Task: estimate the MACE-MPA-0 (machine-learned potential) result for Co₂Pt₂PdNi [No. 12].
Answer: volume 13 Å^3/atom

Task: estimate the PET-MAD-S 1.6 (machine-learned potential) result for TiMo₃CN₃ [No. 156].
Answer: bulk modulus B 257 GPa

Task: estimate the PBE+D3(BJ) result for Sr₂CoO₂Br₂ [No. 139].
Answer: calculated E_g 0.0 eV

Q: What does HSE06@PBE give for GaAl2BAs4 [Cm] (+2.4% uniaxial strain along [100])?
A: The calculated E_g is 0.9 eV.

Q: What does DFT-PBEsol give for TiNbSe₄ [No. 65]?
A: The theoretical density is 5.665 g/cm^3, the average nearest-neighbor distance is 2.498 Å, the cell length a is 8.763 Å, the lattice parameter b is 8.878 Å, the cell parameter along the c axis is 3.441 Å and the average of the 3 shortest interatomic distances from the Se site is 2.532 Å.

Task: estimate the DFT-PBEsol result for FeIn₂S₄ [No. 227].
Answer: calculated E_g 0.0 eV
As measured, FeIn2S4 (alloy, Fd-3m) has a band gap of 1.38 eV (300 K, optical transmission).

Task: estimate the PET-MAD-S 1.6 (machine-learned potential) result for Ti₂Si₄C₅ [No. 166] (remark: doubtful: it includes the strain energy of another functional's geometry).
Answer: formation energy per atom -0.3 eV per atom

Task: estimate the DFT (LDA) result for VPt₂Si₃ [No. 26].
Answer: DOS near E_F (about ±0.4 eV) 0.325 states/eV per atom

Q: What does DFT-r2SCAN give for shandite-type Rh₃Pb₂Se₂?
A: The formation energy per atom is -0.4 eV per atom.

Q: What does revTPSS give for WSiC₂ [No. 156]?
A: The DOS near E_F (about ±0.2 eV) is 0.341 states/eV per atom.

Q: What does DFT-PBEsol give for ZnS [P3m1] (-2.4% uniaxial strain along [0001])?
A: The electron effective mass m* is 0.17 m₀.
Experimentally, unstrained ZnS (hexagonal (C6v)) has an electron mass of 0.28 m_e (single crystal).

Task: estimate the MACE-MPA-0+D3(BJ) (machine-learned potential) result for wurtzite AlAs (biaxially strained by -3% in the (0001) plane).
Answer: E(ε) − E(0) 21.68 meV per atom and direction-averaged in-plane stress σ_ip (positive for tension) -5.113 GPa